Computed values

monoclinic Fe3(PO4)2·8H2O (C2/m); derived from the RPA on the spins' coupling (on r²SCAN+U's orbitals) (remark: too small to rank the orders); lead of the best antiparallel order over parallel spins by the RPA 3 meV per magnetic atom
ZnCr2O4 (Fd-3m); a learned potential, Reuss's bound at 300 K, on a structure that the potential relaxed and DFT didn't; Reuss bulk modulus at 300 K by a learned potential 196.7 GPa; vs experiment: bulk modulus 183.1 GPa (spinel)
15R-ZnS (R3m), (10-11) face; r²SCAN+rVV10; surface energy 0.76 J/m²
monoclinic Ni5B2 (C2/c), u: 8.5, double counting: fixed, bands: r2scan, kelvin: 600; r²SCAN+DMFT at 600 K with U = 8.5 eV and a fixed double counting; magnetic ions' share of the states at the poorer edge of the gap by DMFT, taken as 0 if there is no gap or a wide band sets it 0.00 %
orthorhombic Y3Ni2Ga7 (Cmmm); r²SCAN+DMFT at 600 K with a fixed double counting, paramagnetic; paramagnet's gap by DMFT 0.0 eV; mass enhancement by DMFT 1.10; electronic heat capacity coefficient γ by DMFT, per formula unit 13.2 mJ/(mol K²); largest instantaneous local moment along one axis by DMFT 1.00 μB; paramagnet's largest lasting local moment along one axis by DMFT 0.00 μB
monoclinic Rb2WO4 (C2/m); r2SCAN meta-GGA; density 4.86 g/cm³; energy above competing phases -122 meV/atom; cohesive energy 5.34 eV/atom
triclinic Pb3In4O12 (P-1); r²SCAN+rVV10; volume 12.9 Å³ per atom
orthorhombic OsGa2 (Fddd); HSE06 hybrid DFT; computed band gap 1.29 eV
CsCl-type CaTl (Pm-3m); r²SCAN+rVV10; volume 28.1 Å³ per atom; vs experiment: volume 28.47 Å³/atom (diffraction)
Cu2SiS3 (Cmc21); r2SCAN meta-GGA; volume 17.4 Å³ per atom
tetragonal Sr5Cu2O8 (I4/mmm); r2SCAN meta-GGA; bulk modulus 107 GPa
monoclinic Ca2NiOsO6 (P21/c); r²SCANh; largest atomic moment 1.66 μB; magnetisation 0.00 T; lead of parallel spins over the best other order -40 meV per magnetic atom; vs experiment: saturation moment per atom 0.048 μB (powder, 5 K, SQUID hysteresis loop to 5 T)